Computed values

As measured, unstrained SiC (cubic, F-43m) has a smallest direct gap of 6.0 eV (300 K). DSH gives 2H-SiC (P63mc) (+2.4% shear strain between [11-20] and [1-100]) a theoretical lowest direct bandgap of 5.203 eV.
As measured, NaScO2 (R-3m) has a volume of 11.77 Å³/atom (diffraction). HSE06 gives the sodium scandium oxide NaScO2 (I-42d) an atomic volume of 15.3 Å^3/atom.
PBEsol gives Mg7S2Se3Te2 (R3m) (+2% biaxial strain in the (0001) plane) a perpendicular strain ε⊥ along the (0001) normal of -1.605 %.
AM05 predicts that the rubidium palladium selenide Rb2Pd3Se4 (Fmmm) has an atomic volume of 27.7 Å^3/atom.
Stillinger-Weber (force field) predicts that Cd5S2Se2Te (R3m) has an incompressibility of 53 GPa.
r2SCAN+D3(BJ) gives the lithium zinc indium oxide LiZn2InO4 (I-42m) a lowest ω_opt(Γ) (< 0 if imaginary) of 122.3 cm^-1, a one-third of the trace of the high-frequency dielectric tensor of 4.093 and a long-wavelength refractive index n∞ averaged over polarisation directions of 2.023.
HSE03 predicts that ordered Cs0.5Rb1.5S (P-4m2) has a theoretical lowest direct bandgap of 2.671 eV.
rVV10 predicts that WMoS2Se2 (P-6m2) has an electron effective mass m* of 0.46 m₀.
PBEsol gives intermetallic TiZrCu (I4mm) a ρλ figure of merit for basal-plane transport of 14.22 10⁻¹⁶ Ω m² and a ρ × λ parallel to the c axis of 18.11 10⁻¹⁶ Ω m².
r²SCAN gives GaAl2SbP2 (Cm) (remark: doubtful) an electron effective mass m* of 0.36 m₀.
MACE-MPA-0 (machine-learned potential) predicts that Co2AgSn4 (R-3m) has a lowest ω_opt(Γ) (< 0 if imaginary) of 67.95 cm^-1.
PET-MAD-S 1.6 (machine-learned potential) predicts that intermetallic MgYPt2 (P4/mmm) (remark: without LO-TO splitting) has a highest phonon wavenumber at q = 0 (without LO–TO splitting) of 292 cm^-1.
PBEsol gives the tantalum ruthenium silicide TaRu5Si4 (P4/mmm) (remark: doubtful) a lowest ω_opt(Γ) (< 0 if imaginary) of 40.95 cm^-1.
HSE06 predicts that PbHgSTe (Cm) has a theoretical band-gap energy of 0.65 eV.
mBEEF gives the cadmium tin telluride Cd3SnTe4 (I-42m) (remark: doubtful: it includes the strain energy of another functional's geometry) an E_form of -0.39 eV/atom.
PBEsol gives delafossite YCuO2 (R-3m) an orientation-averaged phonon thermal conductivity at 300 K of 17.02 W/(m·K), a lattice thermal conductivity κ⊥ (normal to c) at 300 K of 15.50 W/(m·K), a phonon thermal conductivity along the c-axis at 300 K of 20.05 W/(m·K) and an isotropic average of the lattice thermal conductivity tensor at 300 K in the absence of isotopic disorder of 17.27 W/(m·K).
optPBE-vdW predicts that intermetallic BaLaPt2Bi2 (P-3m1) has a density of electronic states g(E) within roughly 0.2 eV on either side of the Fermi level of 0.521 states/eV per atom.
optB88-vdW predicts that intermetallic ScIn2Al (P4/mmm) (on the lattice of YIn2Al) has a density of electronic states g(E) within roughly 0.2 eV on either side of the Fermi level of 0.521 states/eV per atom.
PBEsol predicts that Ba4TeSe3 (R-3m) has a static dielectric constant ε0 of 13.7.
PBEsol gives ordered TiSi0.5Ge1.5 (P3m1) (remark: doubtful: the gap is so narrow that the bands may be crossed or inverted) a theoretical band-gap energy of 0.04 eV.
r²SCAN predicts that the indium hafnium nitride InHf4N4 (I4/m) has a theoretical band-gap energy of 0.00 eV.
SevenNet-0 (machine-learned potential) predicts that VRuCoSi3 (R3m) (+1% biaxial strain in the (0001) plane) has a lowest ω_opt(Γ) (< 0 if imaginary) of 50.83 cm^-1.
PBEsol gives the yttrium indium nitride YInN2 (P3m1) (remark: doubtful) a one-third of the trace of the high-frequency dielectric tensor of 8.015, an orientation-averaged phonon thermal conductivity at 300 K of 28.74 W/(m·K), a lattice thermal conductivity κ⊥ (normal to c) at 300 K of 31.60 W/(m·K), a phonon thermal conductivity along the c-axis at 300 K of 23.03 W/(m·K), an isotropic average of the lattice thermal conductivity tensor at 300 K in the absence of isotopic disorder of 28.79 W/(m·K) and a long-wavelength refractive index n∞ averaged over polarisation directions of 2.831.
r2SCAN+rVV10 predicts that CaVBr5Cl (P1) (remark: doubtful) has an electron effective mass m* of 2.02 m₀.